PbTaF6 (R-3, #148) by BEEF-vdW -> calculated band gap 0.00 eV
ordered ZnS0.2Se0.8 (R3m, #160) by GW (G0W0@PBEsol) -> calculated band gap 2.46 eV [expt.: ZnS0.2Se0.8 (P63mc): band gap = 2.84 eV (nanostructure, UV-vis absorption edge)]
MgCdPt2In2 (P-4m2, #115) by LDA -> calculated band gap 0.00 eV
Mg3CdO2S2 (C2, #5) by HSE06 -> calculated band gap 2.91 eV
Ti3MoIr2 (Cmmm, #65), (001) in-plane biaxial strain of -0.5% by OFR2 -> calculated band gap 0.00 eV
Nb4Se5STe2 (P1, #1) by HSE06+D3(BJ) -> calculated band gap 0.00 eV
MgCdZn2Se2S2 (C2, #5), (001) in-plane biaxial strain of -0.75% by PBEsol -> calculated band gap 1.63 eV
Cs2KRbAu4Se4 (Imm2), -2% uniaxial strain along [100] by HISS -> calculated band gap 2.84 eV
CdInAsTe (R3m) by r2SCAN -> calculated band gap 0.00 eV
TiWAl (I4mm, #107) by vdW-DF2 -> calculated band gap 0.00 eV
In4S2Te3Se (P1, #1), (010) in-plane biaxial strain of +2% by DD-RSH-CAM -> calculated band gap 2.19 eV
In4SbBi3 (P-43m, #215) by HISS -> calculated band gap 0.00 eV
boron monoarsenide (P63/mmc, #194) by GFN1-xTB (tight binding) (remark: doubtful: it relaxed to a cell whose proportions differ from the given one's by over 8%) -> calculated band gap 0.00 eV [expt.: BAs (cubic, F-43m): band gap = 1.81 eV]
SrCaNCl (R3m, #160) by evGW@r2SCAN -> calculated band gap 3.97 eV
RbVCl6 (R-3, #148) by AM05 -> calculated band gap 1.00 eV
magnesium ditantalate (C2/m, #12) by mBJ (remark: doubtful: the cells may differ in a second way, such as a distortion that only some of them made, so their differences needn't come from the stated change) -> calculated band gap 5.68 eV [expt.: MgTa2O6 (P42/mnm): band gap = 4.28 eV (absorption edge in optical transmission)]
HfPdAgAl (F-43m, #216), pressure: 10 GPa by LDA -> calculated band gap 0.00 eV
germanium ditelluride (Fdd2, #43), (001) in-plane biaxial strain of -1.5% by DD-r2SCANH -> calculated band gap 1.41 eV [expt.: GeTe2 (phase not stated): optical gap = 0.81 eV (film, annealed at 120 °C, partly crystallised, Tauc plot)]
NiCu2 (Cmcm, #63), constrained to the TiCu2 lattice by PBEsol -> calculated band gap 0.00 eV
tetragonal barium dioxide, +2.4% shear deformation between [001] and [110] by LMBJ -> calculated band gap 4.21 eV
BAl2N3 (Cc, #9) by WC -> calculated band gap 2.86 eV
Sn2Ge3S2Te3 (Cm, #8) by DD-r2SCANH -> calculated band gap 0.77 eV
Ba3MgO (Pm-3m) by vdW-DF -> calculated band gap 0.00 eV
BaAgGe3 (I4mm, #107) by PBEsol -> calculated band gap 0.00 eV